Computed values

With DFT-r2SCAN, we obtain for LiNiP$_{2}$O$_{7}$ in C2, #5 a length of lattice vector a of 6.567 Å, a b of 7.896 Å, a c-axis length of 4.441 Å, a crystallographic density D$_{x}$ of 3.604 g/cm³, a mean nearest-neighbor separation of 1.599 Å and an interaxial angle β in the conventional cell of 106.5 °.
Calculations on TiCo2Be in Fm-3m (+2.25% biaxial strain in the (110) plane) with DFT-PBE (remark: doubtful) yield a density of states within about 0.2 eV of the Fermi energy of 0.177 states/eV per atom.
Calculations on GeSi$_{2}$ in P$\bar{3}$m1, #164 ((0001) in-plane biaxial strain of -2%) with DFT (LDA) yield a lowest optical-branch frequency at the BZ center (negative for an imaginary mode) of 74.01 cm-1.
With DFT-PBEsol, we obtain for alumina (Al$_{2}$O$_{3}$) in R$\bar{3}$, #148 (uniaxially strained by -1% along [0001]) a volume of 8.9 Å^3/atom. Experiment gives unstrained Al2O3 (R-3c) a volume of 8.49 Å³/atom (298 K, diffraction).
Calculations on hydrogen (H) in I4/mmm, #139 (uniaxially strained by +2.4% along [001]) with GW (G0W0@LDA) yield a calculated VBM–CBM gap of 14.28 eV. Experimentally, unstrained H2 (solid, P63/mmc) has a band gap of 15.0 eV (solid molecular hydrogen).
With DFT (LDA), we obtain for ZrGe in Fm-3m a calculated VBM–CBM gap of 0.00 eV. In the lab, ZrGe (Pnma) shows a band gap of 0 eV (metallic, no gap).
Calculations on Al2SeS in Pmn21 (+0.8% uniaxial strain along [100]) with DFT-PBE yield a length of lattice vector a of 3.775 Å, a b of 9.345 Å, a c-axis length of 5.783 Å, a crystallographic density D$_{x}$ of 2.686 g/cm³, a mean nearest-neighbor separation of 2.389 Å and a distance from selenium to the closest atom in its first coordination shell of 2.455 Å.
With DFT-PBE, we obtain for silver chromium disulfide (AgCrS$_{2}$) in R3m, #160 (uniaxially strained by -1.5% along [1$\bar{1}$00]) a net spin moment of 0.75 Bohr magnetons per atom.
Calculations on In6AlGaTe8 in Amm2 with MACE-MPA-0 (machine-learned potential) yield a volume of 33.7 Å^3/atom.
Calculations on tetragonal DyFe₈CuAl₂ in I4₁/amd, tetragonal with DFT-PBE yield a ΔE$_{f}$ of -0.09 eV atom⁻¹.
Calculations on half-Heusler ErNiSb in F$\bar{4}$3m, #216 with PET-OMat-S (machine-learned potential) yield a volume of 20.9 Å^3/atom. Measurements on it find a volume of 20.55 Å³/atom (diffraction).
With SevenNet-l3i5 (machine-learned potential), we obtain for CdCu$_{2}$O$_{3}$ in P3m1, #156 a ΔE$_{f}$ of -0.55 eV atom⁻¹.
Calculations on RuPt$_{2}$NiSi$_{2}$ in R$\bar{3}$m, #166 with DFT (LDA) yield a volume of 14.3 Å^3/atom.
Calculations on IrPt$_{2}$NiSi$_{2}$ in R$\bar{3}$m, #166 with DFT (LDA) yield a density of states within about 0.2 eV of the Fermi energy of 0.603 states/eV per atom.
Calculations on 2H-tungsten diselenide (under an applied pressure of 3 GPa) with PBE+D3(BJ) yield a volume of 18.9 Å^3/atom. Experiment gives WSe2 (P63/mmc) at ambient pressure a volume of 20.26 Å³/atom (diffraction).
Calculations on zincblende mercury selenide in F$\bar{4}$3m, #216 with DFT-PBE yield a volume of 30.7 Å^3/atom. In experiments on it, the volume is 27.98 Å³/atom (diffraction).